Task: estimate the r²SCAN+rVV10 result for a freestanding sheet of Re3Se4Cl in P-1 (2 layers).
Answer: ionization energy 6.57 eV

Q: What does HSE06 give for a freestanding sheet of boron nitride (BN) in P-6m2 (2 layers) (remark: doubtful)?
A: The ionization energy is 6.60 eV.

Task: estimate the revPBE+D3(BJ) result for B1 rubidium hydride (110) (8.4 Å film).
Answer: ionization energy 2.73 eV

Q: What does PBEsol give for the V_S^× defect (next to 1 Hf and 2 Sn) in a sheet of SnHf2S6 (27-atom cell) (remark: doubtful)?
A: The ionization energy is 5.90 eV.

Q: What does optB88-vdW give for a freestanding sheet of Sn2HfSe6 in C2/m (2 layers)?
A: The ionization energy is 6.12 eV.

Q: What does PBEsol give for the (100) surface of copper silver sulfide (AgCuS) in Cmcm (7.8 Å film)?
A: The ionization energy is 5.54 eV.

Q: What does WC give for the (11-20) surface of PbMgSe2 in R-3m (6.1 Å film)?
A: The ionization energy is 4.44 eV.

Q: What does BLYP+D3 give for a freestanding sheet of BiSbSeTe2?
A: The ionization energy is 4.83 eV.

Q: What does rev-vdW-DF2 give for a freestanding sheet of MoSeTe in Pm (1 layer) (remark: doubtful)?
A: The ionization energy is 5.04 eV.

Task: estimate the PBE result for ordered Mg0.5Cd0.5Se (11-20) in P3m1 (4.3 Å film).
Answer: ionization energy 6.19 eV

Task: estimate the r²SCAN result for a freestanding sheet of antimony tritelluride (Sb2Te3) in R-3m (2 layers).
Answer: ionization energy 4.66 eV

Q: What does PBE give for the (11-20) surface of Cd2SSe in P3m1 (8.4 Å film)?
A: The ionization energy is 5.95 eV.

Task: estimate the r²SCAN result for the (11-20) surface of Al2PAs in R3m (4.0 Å film).
Answer: ionization energy 6.10 eV

Task: estimate the optB88-vdW result for the Nb_Ta defect in a sheet of tantalum iridium tetratelluride (TaIrTe4) (16.7% Nb).
Answer: ionization energy 4.57 eV

Q: What does HSE06@PBE give for ordered Ga0.5Al0.5As (010) in Cm (10.0 Å film)?
A: The ionization energy is 5.66 eV.

Task: estimate the HSE06@PBE result for wurtzite indium monophosphide (11-20) (8.3 Å film).
Answer: ionization energy 5.77 eV
In the lab, InP (F-43m) shows an ionisation energy of 5.85 eV.

Task: estimate the PBE+D3 result for beta-trigermanium tetranitride (0001) in P63/m (6.2 Å film).
Answer: ionization energy 6.15 eV

Task: estimate the r²SCAN result for cuprite dicopper oxide (111) (9.8 Å film).
Answer: ionization energy 4.85 eV
Experimentally, it has an ionisation energy of 5.54 eV (cuprite, simple cubic, (111) face, 300 K, photoemission with 6 eV laser light).

Q: What does r²SCAN give for hexagonal zinc telluride (11-20) in P63mc (8.6 Å film)?
A: The ionization energy is 5.59 eV.
Experimentally, ZnTe (cubic) has an ionisation energy of 5.76 eV (298 K, photoelectric threshold).

Task: estimate the PBE result for GaInPAs (010) in Cm (8.2 Å film).
Answer: ionization energy 5.19 eV

Task: estimate the PBEsol result for a freestanding sheet of Bi2Sb2S3Te3.
Answer: ionization energy 5.45 eV

Task: estimate the PBEsol result for ordered GaP0.5As0.5 (11-20) in P3m1 (7.8 Å film).
Answer: ionization energy 5.36 eV

Q: What does revPBE+D3(BJ) give for a freestanding sheet of gallium monotelluride (GaTe)?
A: The ionization energy is 5.13 eV.

Task: estimate the rev-vdW-DF2 result for a freestanding sheet of orthorhombic germanium(II) selenide (1 layer).
Answer: ionization energy 4.67 eV
Experimentally, GeSe (orthorhombic (GeS-type, Pnma)) has an ionisation energy of 5.47 eV (photoemission).

Q: What does PBEsol give for ordered Al0.75Ga0.25P (010) in Cm (3.9 Å film)?
A: The ionization energy is 5.95 eV.

Task: estimate the HSEsol result for ordered Al0.25Ga0.75N (010) in Cm (7.9 Å film).
Answer: ionization energy 6.62 eV

Q: What does PBE give for AlScLa2O6 (11-20) in R-3 (5.6 Å film)?
A: The ionization energy is 5.68 eV.

Task: estimate the LDA result for a freestanding sheet of InYSSe2 in R3m (3 layers) (remark: doubtful).
Answer: ionization energy 7.09 eV

Q: What does HSE06 give for SnSi2Ge3 (010) in Cm (8.1 Å film, hydrogen-capped)?
A: The ionization energy is 4.96 eV.

Task: estimate the LDA result for a (11-20)-oriented slab of PtK2C2 (about 10 Å thick (on the ordered crystal's own axes)).
Answer: ionization energy 2.62 eV

Q: What does PBEsol give for the (11-20) surface of Sn3SSeTe in P3m1 (8.5 Å film)?
A: The ionization energy is 4.52 eV.

Task: estimate the PBEsol result for the (110) surface of zircon-type ScPO4 in I41/amd (9.3 Å film).
Answer: ionization energy 7.86 eV